When PbBi2Se4 (R-3m) is measured, the band gap is 0.32 eV. PbBi2Se4 (R-3m) was studied in DFT-HSE06, where its calculated bandgap equals 0.90 eV.

Within DFT-HSE06, orthorhombic La2CoO4 (Cmce) is found to have a calculated bandgap of 3.52 eV.

Within DFT-HSE06, AlAs3O6 (Cmc21) is found to have a calculated bandgap of 4.56 eV.

Within r2SCAN+rVV10, NaInTe2 (I-42d) is found to have a calculated bandgap of 1.75 eV.

chalcopyrite Ga0.5Al0.5As (I-42d) was studied in DFT-HSE06, where its calculated bandgap equals 2.08 eV.

Ba2SrTi2O7 (I4/mmm) was studied in r2SCAN+rVV10, where its calculated bandgap equals 2.37 eV.

Within G0W0 with spin-orbit coupling, ordered Hg0.0625Cd0.4375Zn0.5Se0.5S0.5 (P1) is found to have a calculated bandgap of 1.67 eV.

Ca2Pd2Cd (Immm) was studied in DFT-r2SCAN, where its calculated bandgap equals 0.00 eV.

Within DFT-HSE06, Sr3ZnTa2O9 (P-3m1) is found to have a calculated bandgap of 5.03 eV.

Within GW (G₀W₀@r2SCAN), KHS2O7 (P21/c) is found to have a calculated bandgap of 9.72 eV.

Bi2MgTe4 (R-3m) was studied in DFT-HSE06, where its calculated bandgap equals 1.18 eV.

Within DFT-HSE06, Y6WO12 (R-3) is found to have a calculated bandgap of 4.70 eV.

BaLaCuS3 (Cmcm) was studied in DD-r2SCANH with spin-orbit coupling, where its calculated bandgap equals 2.65 eV.

Within DFT-HSE06, (N3S4)(NO3) (P21/c) is found to have a calculated bandgap of 2.77 eV.

Within DFT-HSE06, CaHf4N6 (C2/m) is found to have a calculated bandgap of 2.61 eV.

MgZn2Se3 (Cc) was studied in DFT-r2SCAN, where its calculated bandgap equals 2.31 eV.

In the lab, Sr2ZnGe2O7 (P-421m) shows a band gap of 4.31 eV (powder, 295 K, diffuse reflectance). Sr2ZnGe2O7 (P-421m) was studied in DFT-HSE06, where its calculated bandgap equals 4.99 eV.

CuHg2BSe4 (I-4) was studied in HSEsol, where its calculated bandgap equals 0.79 eV.

Within DD-r2SCANH, chalcopyrite BeSiP2 is found to have a calculated bandgap of 2.01 eV.

Within DFT-HSE06, o-LiMnO2 is found to have a calculated bandgap of 3.47 eV.

Within r2SCAN+rVV10, Hg2CdO2(SeO4) (P-1) is found to have a calculated bandgap of 1.50 eV.

As measured, GeO2 (P42/mnm) has a band gap of 4.68 eV (rutile, 10 K, optical absorption). Within r2SCANh, argutite (GeO2) is found to have a calculated bandgap of 3.66 eV.

Within DFT-HSE06, Sr3Ta2O8 (I41/a) is found to have a calculated bandgap of 5.76 eV.

As measured, LaLuO3 (Pnma) has an optical gap of 5.6 eV (at an unstated temperature, on a single crystal). Within DFT-HSE06, perovskite LaLuO3 is found to have a calculated bandgap of 6.34 eV.